Compound, Space group, System, Theory, Theoretical VBM–CBM gap [eV], observed
ordered AlSb0.25As0.75, "P-43m, no. 215", "uniaxially strained by +3% along [001], zero transverse strain", PBEsol+D3(BJ), 0.58, -
ordered GeS0.25Se1.75, "C2, no. 5", +0.5% equibiaxial strain in (010), GGA-PBE, 1.71, -
LiInO2 (lithium indium oxide), "I4_1/amd, no. 141", "under biaxial strain of -3.6% in the (001) plane, other dimensions fixed", HSE06@PBE, 3.53, "unstrained LiInO2 (tetragonal, I41/amd): band gap = 4.0 eV (powder, UV-vis diffuse reflectance)"
GeSSe, -, "ultrathin sheet, with the lattice vectors of SnSSe", GLLB-SC, 1.10, -
α-gallium phosphate, -, -0.75% equibiaxial strain in (0001), HSE06@PBE, 6.34, unstrained GaPO4 (P3121): band gap = 7.1 eV
In3Al3N4As2, "P3m1, no. 156", -, HSE06, 0.00, -
alpha-potassium hydrogen difluoride, -, uniaxial strain ∥ [110]: +1.5%, HSE06+D3(BJ), 9.32, -
ScHf2Nb, "Pmm2, no. 25", -1% equibiaxial strain in (001), MS2, 0.00, -
beta-quartz silica, -, -1% equibiaxial strain in (10-10), HSE06@PBE, 7.56, unstrained SiO2 (phase not stated): band gap = 8.6 eV (bulk)
Ti6GaSb, "P-6m2, no. 187", -, GGA-PBE, 0.00, -
GeSi3, P3m1, +2% biaxial strain in the (10-10) plane, PBEsol0, 1.40, -
Rb2SnCl6, Fm-3m, on the lattice of Rb2SnBr6, GGA-PBEsol, 2.70, -
Ru2Co2PdNi3, "Pmm2, no. 25", -, PW91, 0.00, -
ordered W0.25Mo0.75Te2, "P-6m2, no. 187", uniaxial strain ∥ [1-100]: +3%, HSE06@PBE, 1.03, -
LiAlCo4Se8, "F-43m, no. 216", -, GGA-PBEsol, 0.27, -
ordered Al0.5In0.5P, "P-3m1, no. 164", -, optB88-vdW, 0.00, "Al0.5In0.5P (zincblende random alloy, F-43m): smallest direct gap = 2.6 eV (film, low-temperature optical absorption)"
Ga5AlP6, "Cm, no. 8", +4.5% equibiaxial strain in (001), HSE06@PBE, 1.56, -
BaTiO3 (BTO), "Amm2, no. 38", -, GW (G0W0 from PBEsol), 3.67, "BaTiO3 (tetragonal, P4mm): band gap = 3.2 eV"
epsilon-Ag3Sn, -, -, BLYP, 0.00, "band gap = 0 eV (a metal, no gap)"
antiperovskite Sr3PbO, -, -, LDA, 0.00, -
InGa2AlO6, "Cm, no. 8", -, PBE0@PBE, 4.36, -
Li2Mn3GaO8, "R-3m, no. 166", at p = 16 GPa, LAK, 0.00, -
Hf2ZrTiO8, "Pmm2, no. 25", -, GGA-PBE, 2.13, -
CaMgFeH6, "F-43m, no. 216", +0.75% equibiaxial strain in (110), GGA-PBEsol, 1.51, -
InGaS2, -, "sheet, on the lattice of InGaSe2", GGA-PBE, 0.98, -
GeF2 (germanium difluoride), "P2_12_12_1, no. 19", -, GGA-PBE, 3.95, -
InLiH2F2, "R3m, no. 160", at p = 6 GPa, GGA-PBEsol, 1.93, -
MgTe, F-43m, -, HSE06+D3(BJ), 3.25, band gap = 3.6 eV
cinnabar-type mercury telluride, -, -, GW (G0W0 from PBE), 0.64, "HgTe (zincblende, F-43m): band gap = 0.0 eV (298 K, zero-gap, direct)"
SrAl4, "I4/mmm, no. 139", +3% equibiaxial strain in (110), GGA-PBEsol, 0.00, -
WVO4, "Cmmm, no. 65", +1% equibiaxial strain in (010), GGA-PBE, 0.00, -
ordered MgI0.5Br1.5, -, ultrathin sheet, GLLB-SC, 6.37, -